Computed values

Task: estimate the DFT-HSE06 result for P substituting for C in a sheet of C (12.5% P).
Answer: IP 5.01 eV

Q: What does HSE06@PBE give for ordered W₀.₅Mo₀.₅S₂ in Pm?
A: The calculated band gap is 1.33 eV.
In the lab, W0.5Mo0.5S2 (alloy, P63/mmc) shows a band gap of 1.4 eV (photoluminescence at ambient conditions).

Task: estimate the DFT-PBE result for the (010) facet of LiCoF₄ in P2₁/c (9.6 Å thick film) (remark: not the ground state).
Answer: maximum local spin moment 2.928 μB

Task: estimate the DFT (LDA) result for a sheet of GeSb2S2Te2 in R3m (1 layer) (remark: doubtful).
Answer: IP 5.70 eV